Relaxed structures from a DFT study of interstitial Pt in As2Se3 (C2/m)

They can include metastable forms and reference structures, such as a clean host or a free molecule. Learned potentials proposed many of the starting structures, and made any amorphous part.

A periodic cell (As20PtSe30, charge +4), relaxed in r2SCAN+rVV10:
51
Lattice="-0.8078 0 9.4708 6.8407 -9.333 0.0162 6.8407 9.333 0.0162" pbc="T T T"
Pt 6.844 -3.733 0.017
Se 5.029 -5.475 0.226
Se 5.026 -1.995 0.229
Se 11.878 0.075 0.325
Se 5.04 1.793 0.31
Se 5.151 5.6 0.326
As 9.764 -3.733 1.432
As 2.586 -1.929 1.385
As 9.54 0.119 1.387
As 2.696 1.751 1.37
As 9.433 3.8 1.407
Se 7.056 -3.735 2.573
Se 7.078 -7.477 2.684
Se 7.077 0.011 2.683
Se 7.153 3.726 2.711
Se 7.154 7.474 2.709
Se 3.438 -3.731 3.151
Se 3.43 0.031 3.166
Se 10.273 1.836 3.185
Se 10.288 -1.869 3.338
Se 3.448 3.733 3.317
As 8.021 -5.631 4.011
As 8.019 -1.836 4.011
As 1.184 0.02 4.082
As 8.023 1.845 4.096
As 8.13 5.598 4.221
As 4.799 5.601 5.377
As 4.839 -5.637 5.522
As 4.838 -1.829 5.523
As 11.691 0.013 5.476
As 4.849 1.855 5.459
Se 2.566 -1.862 6.186
Se 9.408 3.73 6.198
Se 9.454 -3.737 6.387
Se 9.437 0.015 6.372
Se 2.597 1.85 6.358
Se 5.785 -7.479 6.86
Se 5.818 -3.732 6.943
Se 5.784 0.013 6.86
Se 5.737 3.725 6.858
Se 5.738 7.474 6.854
As 3.092 -3.734 8.135
As 10.256 -1.943 8.164
As 3.319 0.119 8.163
As 10.157 1.744 8.178
As 3.421 3.804 8.154
Se 0.975 0.068 9.22
Se 7.819 1.795 9.236
Se 7.701 5.599 9.238
Se 7.841 -5.481 9.295
Se 7.839 -1.98 9.298

A periodic cell (As20PtSe30, charge +2), relaxed in r2SCAN+rVV10 with forces of up to 0.14 eV/Å left:
51
Lattice="-0.8078 0 9.4708 6.8407 -9.333 0.0162 6.8407 9.333 0.0162" pbc="T T T"
Se 5.115 -5.62 0.298
Se 5.078 -1.851 0.291
Se 4.996 1.869 0.27
Se 11.82 -0.031 0.414
Se 4.984 5.646 0.643
As 9.403 -3.684 1.235
As 2.787 -1.91 1.264
As 2.649 1.826 1.272
As 9.622 3.714 1.302
As 9.489 -0.001 1.394
Se 6.893 0.085 2.601
Se 6.907 -3.758 2.72
Se 7.082 -7.4 2.814
Se 7.167 3.736 2.765
Se 7.116 7.274 2.818
Se 3.508 3.763 3.145
Se 9.98 -1.852 3.215
Pt 5.169 5.693 3.163
Se 3.612 -3.768 3.282
Se 3.39 0.071 3.335
Se 10.259 1.746 3.328
As 7.668 -1.801 4.003
As 1.142 0.074 4.147
As 7.961 1.799 4.058
As 8.071 -5.423 4.15
As 8.265 5.532 4.225
As 4.766 -1.89 5.338
As 4.844 -5.638 5.36
As 11.702 0 5.447
As 4.835 1.86 5.363
As 4.923 5.639 5.57
Se 9.452 -3.7 6.17
Se 2.562 -1.894 6.301
Se 9.479 3.675 6.347
Se 9.469 -0.067 6.44
Se 2.599 1.956 6.358
Se 5.786 -3.742 6.713
Se 5.884 3.727 6.73
Se 5.849 -7.514 6.756
Se 5.743 0.011 6.761
Se 5.92 7.482 6.824
As 3.412 -3.78 8.09
As 3.281 3.65 8.143
As 10.178 -1.735 8.228
As 3.407 -0.032 8.17
As 10.246 1.875 8.238
Se 7.836 -5.653 9.099
Se 7.852 -1.836 9.117
Se 1.002 -0.077 9.221
Se 7.901 1.971 9.17
Se 7.928 5.584 9.26

A periodic cell (As20PtSe30, charge +2, net moment 2 μB), relaxed in r2SCAN+rVV10:
51
Lattice="-0.8078 0 9.4708 6.8407 -9.333 0.0162 6.8407 9.333 0.0162" pbc="T T T"
Se 5.058 -5.62 0.313
Se 5.055 -1.846 0.309
Se 4.983 1.864 0.328
Se 11.824 0.004 0.352
Se 4.974 5.601 0.486
As 9.384 -3.728 1.162
As 2.763 -1.888 1.283
As 9.481 0.058 1.295
As 2.632 1.816 1.274
As 9.607 3.756 1.301
Se 6.997 -3.731 2.746
Se 7.013 -7.433 2.772
Se 7.002 -0.031 2.762
Se 7.096 3.865 2.775
Se 7.097 7.339 2.789
Se 3.602 -3.735 3.234
Se 10.254 -1.826 3.168
Se 3.416 3.687 3.155
Pt 5.113 5.597 3.172
Se 3.378 0.05 3.275
Se 10.204 1.811 3.285
As 7.991 -5.538 4.121
As 7.984 -1.923 4.114
As 1.135 0.053 4.103
As 7.954 1.818 4.105
As 8.262 5.599 4.195
As 4.827 -5.596 5.382
As 4.819 -1.871 5.378
As 11.694 0.013 5.448
As 4.84 1.853 5.427
As 4.935 5.6 5.617
Se 9.459 -3.729 6.24
Se 2.597 -1.866 6.309
Se 2.599 1.903 6.348
Se 9.444 3.724 6.328
Se 9.45 -0.036 6.367
Se 5.807 -3.734 6.732
Se 5.789 -7.466 6.8
Se 5.779 -0.003 6.795
Se 5.869 3.652 6.849
Se 5.873 7.548 6.852
As 3.38 -3.735 8.101
As 10.171 -1.787 8.192
As 3.394 -0.014 8.174
As 10.239 1.879 8.19
As 3.336 3.657 8.179
Se 7.825 -5.628 9.099
Se 7.825 -1.845 9.092
Se 1.012 -0.061 9.188
Se 7.859 1.926 9.203
Se 7.907 5.599 9.207

A periodic cell (As20PtSe30), relaxed in r2SCAN+rVV10 with forces of up to 0.14 eV/Å left:
51
Lattice="-0.8078 0 9.4708 6.8407 -9.333 0.0162 6.8407 9.333 0.0162" pbc="T T T"
Se 5.081 -5.544 0.27
Se 4.956 -1.798 0.304
Se 11.92 0.04 0.382
Se 4.918 1.882 0.426
Se 5.001 5.55 0.381
As 2.635 -1.922 1.248
As 9.597 3.787 1.198
As 9.592 -0.009 1.252
As 2.612 1.825 1.369
As 9.422 -3.765 1.47
Se 6.926 -3.415 2.507
Se 6.986 7.377 2.644
Se 7.044 0.198 2.655
Se 7.059 3.726 2.699
Se 7.001 -7.601 2.879
Se 3.397 -3.665 3.123
Se 10.206 -1.842 3.22
Se 3.365 -0.035 3.153
Se 3.331 3.751 3.237
Se 10.328 1.839 3.267
As 7.905 -1.738 3.974
As 7.995 5.584 4.018
As 1.137 -0.183 4.055
As 8.019 1.925 4.069
As 8.126 -6.009 4.46
Pt 6.45 -4.277 4.759
As 4.747 -5.995 5.035
As 11.724 -0.18 5.442
As 4.849 1.928 5.433
As 4.961 -1.741 5.53
As 4.876 5.587 5.483
Se 2.544 1.843 6.244
Se 2.66 -1.839 6.284
Se 9.541 3.755 6.265
Se 9.476 -3.666 6.38
Se 9.499 -0.034 6.353
Se 5.862 -7.595 6.613
Se 5.819 0.197 6.847
Se 5.81 3.728 6.803
Se 5.882 7.383 6.854
Se 5.945 -3.416 7
As 3.447 -3.767 8.033
As 10.259 1.825 8.133
As 3.278 -0.014 8.248
As 10.237 -1.926 8.254
As 3.275 3.787 8.31
Se 0.951 0.038 9.121
Se 7.952 1.88 9.076
Se 7.872 5.545 9.125
Se 7.789 -5.547 9.232
Se 7.917 -1.801 9.201

A periodic cell (As20PtSe30, charge +1, net moment 1 μB), relaxed in r2SCAN+rVV10:
51
Lattice="-0.8078 0 9.4708 6.8407 -9.333 0.0162 6.8407 9.333 0.0162" pbc="T T T"
Se 5.064 -5.612 0.299
Se 5.067 -1.858 0.273
Se 5.001 1.869 0.322
Se 11.826 -0.014 0.415
Se 4.992 5.625 0.562
As 9.415 -3.707 1.26
As 2.769 -1.882 1.268
As 2.681 1.86 1.297
As 9.597 3.712 1.303
As 9.508 -0.011 1.379
Se 6.91 -3.752 2.65
Se 6.913 0.048 2.624
Se 7.015 -7.446 2.746
Se 7.108 3.793 2.771
Se 7.127 7.351 2.794
Se 10.058 -1.876 3.231
Se 3.399 3.755 3.179
Pt 5.198 5.669 3.166
Se 3.604 -3.754 3.261
Se 3.404 0.07 3.297
Se 10.221 1.771 3.289
As 7.714 -1.846 4
As 7.926 -5.533 4.067
As 1.155 0.047 4.105
As 7.942 1.817 4.051
As 8.265 5.575 4.201
As 4.835 -5.624 5.383
As 4.796 -1.877 5.361
As 4.856 1.866 5.411
As 11.732 -0.007 5.49
As 4.988 5.628 5.588
Se 9.519 -3.71 6.243
Se 2.569 -1.872 6.292
Se 9.447 3.685 6.325
Se 9.484 -0.06 6.402
Se 2.62 1.946 6.353
Se 5.793 -3.743 6.719
Se 5.829 -7.474 6.794
Se 5.772 -0.004 6.777
Se 5.904 3.671 6.814
Se 5.933 7.542 6.883
As 3.374 -3.762 8.096
As 3.326 3.697 8.149
As 10.195 -1.801 8.224
As 3.394 -0.005 8.181
As 10.217 1.85 8.219
Se 7.859 -5.625 9.11
Se 7.861 -1.86 9.115
Se 1.02 -0.059 9.21
Se 7.879 1.93 9.187
Se 7.909 5.597 9.232

A periodic cell (As20PtSe30, charge -2), relaxed in r2SCAN+rVV10:
51
Lattice="-0.8078 0 9.4708 6.8407 -9.333 0.0162 6.8407 9.333 0.0162" pbc="T T T"
Se 5.051 -5.569 0.226
Se 4.931 -1.845 0.276
Se 11.896 0.035 0.308
Se 4.973 1.89 0.319
Se 5.04 5.589 0.331
As 2.611 -1.937 1.2
As 9.608 0.013 1.308
As 9.539 -3.808 1.405
As 9.665 3.651 1.41
As 2.724 1.841 1.459
Se 6.973 -3.483 2.496
Se 7.001 0.171 2.684
Se 7.03 3.76 2.725
Se 7.044 7.461 2.767
Se 7.197 -7.531 2.998
Se 10.583 1.881 3.059
Se 3.429 -3.683 3.185
Se 3.542 -0.025 3.17
Se 3.501 3.752 3.209
Se 10.243 -1.843 3.256
As 7.921 -1.802 3.959
As 8.018 5.601 4.064
As 1.358 -0.122 4.156
As 7.61 1.925 4.264
As 8.28 -5.935 4.581
Pt 6.437 -4.316 4.751
As 4.582 -5.926 4.919
As 5.262 1.923 5.243
As 11.517 -0.119 5.348
As 4.847 5.602 5.436
As 4.956 -1.805 5.545
Se 2.632 -1.841 6.246
Se 9.439 -3.682 6.322
Se 9.331 -0.023 6.33
Se 9.361 3.754 6.296
Se 2.288 1.879 6.441
Se 5.669 -7.524 6.506
Se 5.827 7.463 6.731
Se 5.873 0.172 6.825
Se 5.834 3.762 6.779
Se 5.898 -3.491 7.005
As 10.147 1.841 8.04
As 3.328 -3.809 8.101
As 3.204 3.651 8.094
As 3.263 0.011 8.189
As 10.259 -1.941 8.303
Se 7.942 -1.85 9.223
Se 0.976 0.031 9.193
Se 7.896 1.888 9.185
Se 7.83 5.59 9.17
Se 7.816 -5.572 9.279

A periodic cell (As20PtSe30, charge -1, net moment 1 μB), relaxed in r2SCAN+rVV10:
51
Lattice="-0.8078 0 9.4708 6.8407 -9.333 0.0162 6.8407 9.333 0.0162" pbc="T T T"
Se 4.945 -1.762 0.24
Se 5.103 -5.555 0.265
Se 11.935 0.03 0.385
Se 4.911 1.876 0.35
Se 4.995 5.531 0.352
As 2.616 -1.925 1.186
As 9.625 -0.005 1.334
As 9.653 3.735 1.292
As 2.647 1.802 1.416
As 9.429 -3.809 1.459
Se 6.938 -3.447 2.5
Se 7.007 0.201 2.676
Se 7.029 3.766 2.696
Se 7.016 7.42 2.672
Se 7.071 -7.586 2.933
Se 3.415 -3.662 3.142
Se 3.446 -0.012 3.154
Se 3.392 3.753 3.22
Se 10.212 -1.86 3.269
Se 10.411 1.866 3.26
As 7.899 -1.788 3.979
As 8.014 5.615 4.02
As 1.233 -0.144 4.1
As 7.686 1.951 4.196
As 8.196 -6.005 4.545
Pt 6.439 -4.309 4.751
As 4.667 -5.998 4.954
As 5.182 1.95 5.312
As 11.634 -0.14 5.399
As 4.975 -1.79 5.525
As 4.854 5.615 5.482
Se 2.661 -1.859 6.234
Se 2.458 1.867 6.249
Se 9.422 -0.012 6.349
Se 9.471 3.755 6.284
Se 9.454 -3.662 6.363
Se 5.795 -7.581 6.565
Se 5.864 0.201 6.831
Se 5.841 3.768 6.808
Se 5.853 7.423 6.825
Se 5.933 -3.453 7.002
As 3.441 -3.81 8.045
As 10.223 1.801 8.086
As 3.247 -0.007 8.162
As 3.217 3.733 8.212
As 10.255 -1.93 8.315
Se 0.937 0.025 9.115
Se 7.767 -5.557 9.239
Se 7.959 1.875 9.153
Se 7.878 5.529 9.153
Se 7.927 -1.764 9.261

A periodic cell (As20PtSe30, charge +3, net moment 1 μB), relaxed in r2SCAN+rVV10 with forces of up to 0.16 eV/Å left:
51
Lattice="-0.8078 0 9.4708 6.8407 -9.333 0.0162 6.8407 9.333 0.0162" pbc="T T T"
Se 5.084 -5.624 0.298
Se 5.081 -1.843 0.301
Se 11.829 -0.004 0.311
Se 4.985 1.87 0.295
Se 4.977 5.602 0.589
As 9.388 -3.728 1.137
As 2.783 -1.901 1.27
As 9.481 0.073 1.284
As 2.633 1.792 1.264
As 9.624 3.765 1.285
Se 7.021 -7.438 2.74
Se 6.977 -3.734 2.733
Se 7.012 -0.019 2.728
Se 7.121 3.87 2.774
Se 7.113 7.321 2.781
Se 10.242 -1.83 3.127
Se 3.419 3.695 3.111
Pt 5.116 5.602 3.143
Se 3.62 -3.735 3.22
Se 3.369 0.073 3.29
Se 10.214 1.79 3.313
As 7.99 -5.515 4.103
As 7.97 -1.938 4.094
As 1.111 0.062 4.094
As 7.948 1.807 4.104
As 8.289 5.597 4.209
As 4.836 -5.605 5.358
As 4.836 -1.861 5.364
As 11.681 0.018 5.389
As 4.85 1.852 5.382
As 4.872 5.599 5.564
Se 9.409 -3.731 6.15
Se 2.618 -1.864 6.298
Se 9.461 3.729 6.314
Se 9.448 -0.064 6.384
Se 2.609 1.931 6.365
Se 5.805 -3.734 6.726
Se 5.89 3.717 6.734
Se 5.886 7.48 6.732
Se 5.798 -7.495 6.756
Se 5.796 0.026 6.768
As 3.409 -3.735 8.077
As 10.147 -1.743 8.171
As 3.411 -0.031 8.172
As 10.253 1.897 8.186
As 3.301 3.61 8.159
Se 7.831 -5.644 9.074
Se 7.833 -1.824 9.076
Se 1.022 -0.084 9.165
Se 7.867 1.95 9.179
Se 7.922 5.595 9.227

A periodic cell (As20PtSe30, charge +2), relaxed in r2SCAN+rVV10:
51
Lattice="-0.8078 0 9.4708 6.8407 -9.333 0.0162 6.8407 9.333 0.0162" pbc="T T T"
Se 5.036 5.601 0.248
Se 12.013 -0.014 0.298
Se 5.289 -5.639 0.416
Se 5.106 -1.871 0.359
Se 4.759 1.991 0.383
Pt 7.52 -6.609 1.038
As 2.561 1.373 1.025
As 2.772 -2.086 1.175
As 9.541 -3.602 1.269
As 9.581 0.015 1.34
As 9.656 3.612 1.45
Se 6.981 7.359 2.516
Se 7.186 3.715 2.582
Se 7.172 0.069 2.651
Se 7.199 -3.684 2.933
Se 3.177 0.14 3.009
Se 6.72 -7.504 3.122
Se 3.414 -3.601 3.245
Se 10.373 -1.853 3.195
Se 10.293 1.895 3.392
Se 3.612 3.74 3.412
As 0.958 -0.142 3.937
As 7.96 5.633 3.982
As 8.142 -1.77 4.105
As 8.009 1.88 4.109
As 8.329 -5.355 4.489
As 4.763 5.5 5.158
As 4.884 -5.624 5.345
As 4.984 -1.779 5.349
As 4.766 1.939 5.272
As 11.661 -0.025 5.46
Se 9.379 -3.665 6.172
Se 2.573 1.78 6.278
Se 2.738 -1.892 6.376
Se 9.453 0.081 6.383
Se 9.556 3.812 6.355
Se 5.935 -3.623 6.641
Se 5.771 3.732 6.597
Se 5.846 -7.465 6.747
Se 5.849 0.023 6.784
Se 5.721 7.423 6.797
As 3.532 -3.739 8.067
As 3.508 -0.111 8.055
As 3.253 3.743 8.081
As 10.382 -1.785 8.235
As 10.373 1.862 8.212
Se 7.686 -5.166 8.817
Se 1.054 -0.257 8.901
Se 8.029 5.449 9.121
Se 7.872 -1.773 9.32
Se 7.982 1.896 9.264

A periodic cell (As20PtSe30, charge +2, net moment 2 μB), relaxed in r2SCAN+rVV10 with forces of up to 0.23 eV/Å left:
51
Lattice="-0.8078 0 9.4708 6.8407 -9.333 0.0162 6.8407 9.333 0.0162" pbc="T T T"
Se 5.106 -1.871 0.309
Se 11.962 0.016 0.32
Se 4.906 1.956 0.258
Se 5.068 5.628 0.306
Se 5.233 -5.631 0.365
Pt 7.545 -6.592 0.982
As 2.758 -2.049 1.206
As 2.684 1.485 1.197
As 9.604 -3.611 1.296
As 9.56 0.053 1.287
As 9.643 3.65 1.4
Se 7.108 0.046 2.646
Se 7.159 3.708 2.61
Se 7.032 7.382 2.571
Se 7.19 -3.691 2.841
Se 6.777 -7.443 3.108
Se 10.33 -1.875 3.127
Se 3.434 -3.706 3.221
Se 3.273 0.013 3.216
Se 10.286 1.867 3.326
Se 3.541 3.749 3.259
As 1.008 -0.127 4.024
As 7.997 5.599 4.003
As 8.09 -1.785 4.057
As 8.01 1.864 4.072
As 8.284 -5.428 4.37
As 4.866 -1.798 5.331
As 4.797 1.91 5.327
As 4.827 5.554 5.27
As 4.856 -5.613 5.361
As 11.719 -0.017 5.484
Se 9.427 -3.676 6.199
Se 2.662 -1.882 6.336
Se 2.573 1.865 6.302
Se 9.512 3.765 6.348
Se 9.491 0.036 6.362
Se 5.866 -3.66 6.664
Se 5.817 0.021 6.736
Se 5.787 3.738 6.669
Se 5.86 -7.458 6.77
Se 5.785 7.412 6.811
As 3.484 -3.751 8.08
As 3.455 -0.088 8.108
As 3.282 3.726 8.052
As 10.348 -1.81 8.245
As 10.31 1.869 8.177
Se 7.721 -5.152 8.779
Se 1.063 -0.176 9.056
Se 7.947 1.903 9.19
Se 7.971 5.489 9.163
Se 7.897 -1.786 9.271

A periodic cell (As20PtSe30, charge +1, net moment 1 μB), relaxed in r2SCAN+rVV10 with forces of up to 0.17 eV/Å left:
51
Lattice="-0.8078 0 9.4708 6.8407 -9.333 0.0162 6.8407 9.333 0.0162" pbc="T T T"
Se 4.862 -5.636 0.342
Se 5.103 1.77 0.259
Se 5.017 -1.977 0.353
Se 5.04 5.579 0.403
Se 11.655 0.033 0.452
As 2.755 1.821 1.164
As 9.56 -3.829 1.32
As 2.697 -1.735 1.293
As 9.385 3.796 1.276
As 9.271 -0.084 1.476
Se 7.088 -7.476 2.638
Se 7.033 -3.96 2.623
Se 7.043 7.601 2.694
Se 6.83 -0.268 2.93
Se 6.991 3.878 2.873
Se 3.388 -3.701 3.112
Se 3.44 -0.035 3.138
Se 3.482 3.732 3.149
Se 10.125 -1.938 3.198
Se 10.304 1.838 3.156
As 8.052 -5.693 4.024
As 1.192 0.063 4.037
As 7.851 -2.126 4.06
As 8.057 5.853 4.129
As 8.341 2.438 4.285
As 5.111 2.3 5.132
As 4.816 -5.722 5.303
As 4.779 -2.088 5.4
As 11.575 -0.001 5.421
Pt 7.01 0.814 5.377
As 4.907 5.772 5.474
Se 9.309 3.77 6.125
Se 2.531 -1.893 6.241
Se 2.972 1.81 6.226
Se 9.501 -3.763 6.366
Se 9.289 -0.137 6.377
Se 5.7 -7.504 6.723
Se 5.719 -3.966 6.71
Se 5.958 3.957 6.749
Se 5.795 7.616 6.83
Se 5.893 -0.61 6.986
As 3.463 0.046 8.029
As 3.435 3.738 8.109
As 3.283 -3.696 8.292
As 10.116 -1.917 8.318
As 9.978 1.741 8.308
Se 7.951 -5.66 9.041
Se 1.053 0.051 9.08
Se 7.819 -1.981 9.227
Se 7.691 1.813 9.211
Se 7.786 5.606 9.161

A periodic cell (As20PtSe30, charge +1, net moment 1 μB), relaxed in r2SCAN+rVV10 with forces of up to 0.12 eV/Å left:
51
Lattice="-0.8078 0 9.4708 6.8407 -9.333 0.0162 6.8407 9.333 0.0162" pbc="T T T"
Se 5.085 -1.877 0.278
Se 5.08 1.877 0.326
Se 5.048 5.603 0.307
Se 5.031 -5.633 0.418
Se 11.868 0.003 0.45
As 9.543 -3.764 1.305
As 2.733 -1.834 1.284
As 2.782 1.875 1.328
As 9.457 -0.074 1.394
As 9.464 3.734 1.365
Se 6.991 -0.35 2.549
Se 7.031 4.093 2.588
Se 7.106 -7.473 2.67
Se 7.097 -3.837 2.656
Se 7.148 7.554 2.672
Se 3.521 -3.72 3.235
Se 10.278 -1.893 3.203
Se 3.486 0.02 3.206
Se 10 1.846 3.249
Se 3.463 3.737 3.179
As 7.658 1.871 3.848
As 8.037 -5.644 4.044
As 7.996 -1.956 4.04
As 1.216 0.047 4.04
As 8.067 5.691 4.073
As 4.768 -2.048 5.228
As 4.795 -5.721 5.341
As 4.68 1.863 5.307
As 4.885 5.677 5.344
As 11.675 0.037 5.389
Se 9.521 -3.71 6.3
Se 2.643 -1.893 6.293
Se 9.395 -0.082 6.322
Se 2.521 1.867 6.327
Pt 7.791 1.865 6.275
Se 9.374 3.795 6.314
Se 5.823 -3.86 6.577
Se 5.854 0.127 6.624
Se 5.836 3.64 6.683
Se 5.864 7.536 6.668
Se 5.782 -7.498 6.774
As 3.365 3.72 8.149
As 3.389 -3.714 8.236
As 10.21 -1.911 8.246
As 3.419 0.027 8.152
As 10.295 1.833 8.415
Se 7.891 -1.915 9.126
Se 1.12 -0.01 9.145
Se 7.917 -5.614 9.156
Se 7.843 1.875 9.237
Se 7.914 5.644 9.153

A periodic cell (As20PtSe30), relaxed in r2SCAN+rVV10 with forces of up to 0.16 eV/Å left:
51
Lattice="-0.8078 0 9.4708 6.8407 -9.333 0.0162 6.8407 9.333 0.0162" pbc="T T T"
Se 5.028 -5.558 0.321
Se 11.959 0.02 0.304
Se 5.021 5.603 0.307
Se 4.971 -1.776 0.371
Se 4.959 1.838 0.365
As 9.607 0.031 1.138
As 9.506 -3.75 1.273
As 9.515 3.804 1.272
As 2.683 -1.796 1.432
As 2.674 1.843 1.43
Se 7.092 -3.675 2.732
Se 7.112 0.027 2.741
Se 7.071 3.738 2.701
Se 7.015 -7.45 2.903
Se 7.015 7.487 2.883
Se 3.423 -3.687 3.159
Se 3.435 0.023 3.217
Se 3.43 3.737 3.156
Se 10.333 -1.96 3.308
Se 10.314 2.019 3.289
As 8.045 -5.562 4.12
As 8.028 -1.824 4.122
As 8.014 1.886 4.102
As 8.023 5.603 4.101
As 1.082 0.022 4.352
As 11.149 0.027 4.776
As 4.946 -5.458 5.43
As 4.803 -1.788 5.38
As 4.787 1.831 5.372
As 4.91 5.506 5.416
Se 9.29 0.04 6.233
Se 9.493 -3.726 6.342
Se 2.558 -1.88 6.274
Pt 12.926 0.01 6.322
Se 2.54 1.917 6.258
Se 9.527 3.781 6.351
Se 5.806 -3.572 6.788
Se 5.761 0.027 6.761
Se 5.779 3.621 6.782
Se 6.025 -6.995 6.987
Se 6.017 7.02 6.974
As 10.379 -1.91 8.137
As 10.389 1.958 8.134
As 3.343 -3.683 8.174
As 3.254 0.016 8.228
As 3.332 3.728 8.17
Se 7.96 -1.811 9.109
Se 0.931 0.021 9.128
Se 7.961 1.864 9.112
Se 7.852 -5.52 9.247
Se 7.869 5.572 9.226

A periodic cell (As20PtSe30), relaxed in r2SCAN+rVV10 with forces of up to 0.22 eV/Å left:
51
Lattice="-0.8078 0 9.4708 6.8407 -9.333 0.0162 6.8407 9.333 0.0162" pbc="T T T"
Se 5.292 1.936 0.112
Se 11.91 -0.061 0.203
Se 5.058 5.669 0.212
Se 5.187 -5.68 0.43
Se 5.093 -1.81 0.375
As 9.593 -3.598 1.186
As 2.759 -1.922 1.215
As 9.527 0.053 1.291
Pt 7.57 -6.624 1.443
As 9.616 3.701 1.366
As 2.913 1.718 1.495
Se 7.065 3.737 2.575
Se 7.139 -3.52 2.686
Se 7.081 0.013 2.671
Se 7.02 7.262 2.667
Se 6.351 -8.023 2.964
Se 3.611 3.795 3.149
Se 3.475 -3.724 3.224
Se 10.39 -1.789 3.217
Se 3.181 0 3.332
Se 10.152 1.929 3.376
As 8.085 -5.572 3.656
As 7.862 1.89 4.028
As 8.041 5.501 4.019
As 8.185 -1.825 4.142
As 0.915 -0.264 4.119
As 4.695 5.626 5.241
As 4.867 -5.596 5.37
As 4.906 -1.868 5.365
As 11.556 0.039 5.425
As 4.768 1.895 5.353
Se 9.317 -3.735 6.119
Se 9.346 0.095 6.346
Se 2.575 1.851 6.343
Se 2.71 -1.909 6.351
Se 9.525 3.799 6.373
Se 5.903 -3.693 6.695
Se 5.835 0.036 6.701
Se 5.719 3.78 6.668
Se 5.658 7.477 6.74
Se 5.804 -7.459 6.768
As 3.477 -3.7 8.111
As 10.175 -1.825 8.052
As 3.458 0.045 8.132
As 10.313 1.89 8.216
As 3.442 3.678 8.156
Se 7.781 -5.294 9.058
Se 7.979 5.579 9.125
Se 7.821 -1.754 9.225
Se 1.163 0.03 9.189
Se 7.917 1.931 9.194

A periodic cell (As20PtSe30, charge -1, net moment 1 μB), relaxed in r2SCAN+rVV10 with forces of up to 0.13 eV/Å left:
51
Lattice="-0.8078 0 9.4708 6.8407 -9.333 0.0162 6.8407 9.333 0.0162" pbc="T T T"
Se 5.022 -5.58 0.344
Se 4.986 -1.818 0.306
Se 11.901 -0.011 0.31
Se 4.905 5.534 0.306
Se 4.897 1.83 0.428
As 9.449 -3.756 1.224
As 2.539 -1.857 1.314
As 9.604 0.017 1.293
As 2.574 1.865 1.379
As 9.586 3.699 1.356
Se 6.93 6.954 2.232
Se 6.885 -7.166 2.65
Se 7.038 -3.516 2.801
Se 7.141 0 2.833
Se 7.067 3.595 2.756
Se 10.417 -1.934 3.094
Se 3.348 3.74 3.134
Se 3.377 -3.726 3.181
Se 2.996 -0.029 3.196
Se 10.352 1.872 3.195
Pt 12.644 -0.887 3.791
As 7.939 -5.422 4.036
As 7.931 5.567 3.965
As 8.137 1.851 4.139
As 8.198 -1.764 4.189
As 0.842 0.489 4.217
As 4.918 -5.469 5.408
As 4.823 -1.784 5.425
As 4.811 1.838 5.455
As 5.019 5.55 5.565
As 11.893 -0.101 5.915
Se 9.54 -3.782 6.25
Se 9.535 -0.021 6.247
Se 2.574 -1.846 6.299
Se 2.553 1.91 6.304
Se 9.496 3.781 6.277
Se 5.882 -3.575 6.699
Se 5.934 -7.16 6.815
Se 5.807 0.028 6.789
Se 5.842 3.579 6.829
Se 5.89 7.16 7.144
As 3.325 -3.639 8.138
As 10.172 -1.942 8.218
As 3.28 -0.025 8.244
As 10.25 1.961 8.181
As 3.244 3.643 8.156
Se 7.784 -5.579 9.075
Se 0.93 -0.033 9.138
Se 7.897 5.532 9.088
Se 7.841 -1.823 9.153
Se 7.931 1.849 9.158

A periodic cell (As20PtSe30, charge -2), relaxed in r2SCAN+rVV10 with forces of up to 0.21 eV/Å left:
51
Lattice="-0.8078 0 9.4708 6.8407 -9.333 0.0162 6.8407 9.333 0.0162" pbc="T T T"
Se 5.036 -5.515 0.343
Se 4.899 -1.867 0.368
Se 11.975 0.053 0.436
Se 4.953 1.777 0.403
Se 5.151 5.543 0.38
As 9.648 -3.763 1.25
As 9.68 -0.091 1.327
As 2.684 1.972 1.312
As 9.55 3.67 1.323
As 2.551 -1.754 1.429
Se 7.018 3.176 2.396
Se 7.088 -3.675 2.712
Se 7.091 -0.204 2.731
Se 6.998 -7.201 2.806
Se 6.949 7.945 2.755
Se 3.203 -3.746 3.238
Se 10.384 -1.829 3.184
Se 3.353 0.09 3.215
Se 3.482 3.766 3.18
Se 10.276 1.792 3.285
As 7.614 5.415 3.449
As 7.962 1.715 4.01
As 8.072 -5.457 4.079
As 8.132 -1.936 4.062
As 1.083 0.255 4.107
As 4.648 -5.474 5.273
As 5.245 6.128 5.262
As 4.708 -1.857 5.371
As 11.85 0.186 5.479
As 5.011 1.863 5.586
Pt 7.067 4.686 5.682
Se 9.945 -3.751 6.324
Se 2.489 -1.856 6.29
Se 2.713 1.916 6.296
Se 9.602 -0.009 6.372
Se 9.281 3.674 6.394
Se 5.873 -7.193 6.639
Se 5.702 -3.711 6.654
Se 5.811 -0.153 6.764
Se 6.057 7.77 6.877
Se 5.973 3.243 7.333
As 10.368 -1.863 8.123
As 3.231 -3.677 8.236
As 3.249 -0.044 8.169
As 3.519 3.742 8.17
As 10.298 1.872 8.276
Se 8.044 -1.899 9.055
Se 0.982 0.061 9.142
Se 7.893 -5.518 9.176
Se 8.028 1.773 9.162
Se 7.795 5.562 9.246
